First-principles data

Calculations on the (110) surface of HfTi2N3 (I4/mmm) (6.5 Å film) with r²SCAN yield a work function of 2.44 eV.
Calculations on the (001) face of Ge1 Ni1 Pd1 (P4/nmm, no. 129) (18.6-Å-thick slab) with PBE yield a work function of 4.30 eV.
With vdW-DF-C09, we obtain for a 2D form of Mo3 Se2 Te6 W1 (remark: doubtful) a work function of 4.99 eV.
Calculations on the (110) face of fluorite-type Al2Cu (Fm-3m, no. 225) (12.3-Å-thick slab) with r²SCAN yield a work function of 4.64 eV.
Calculations on a 2D form of S2 Ti1 (P-3m1, no. 164) (thickness of 2 layers) with PBE yield a work function of 5.84 eV.
Calculations on the (100) face of Co1 Fe4 (C2/m, no. 12) (10.5-Å-thick slab) with RPBE (remark: doubtful) yield a work function of 4.38 eV.
Calculations on the (110) face of O4 Ru1 Ti1 (I41md, no. 109) (6.9-Å-thick slab) with PW91 yield a work function of 6.49 eV.
Calculations on the (11-20) face of Ag2 Th1 (P6/mmm, no. 191) (4.8-Å-thick slab) with r²SCAN yield a work function of 3.83 eV.
With r²SCAN, we obtain for a (110) film of PtAgCuZn (about 9 Å thick (on the ordered crystal's own axes), with Cd for the outermost Ag) a work function of 4.60 eV.
Calculations on the (100) face of As1 Fe1 Na1 (P4/nmm, no. 129) (5.8-Å-thick slab) with LDA (remark: doubtful) yield a work function of 3.22 eV. When As1 Fe1 Na1 (P4/nmm) is measured, the work function is 2.45 eV (on the (001) face, by laser photoemission, on a cleaved crystal).
Calculations on the (110) face of In1 N2 Sc1 (P4/mmm, no. 123) (11.5-Å-thick slab) with PBEsol yield a work function of 3.98 eV.
With PBEsol, we obtain for the (110) surface of B2 CoAl (Pm-3m) (12.0 Å film) a work function of 4.97 eV.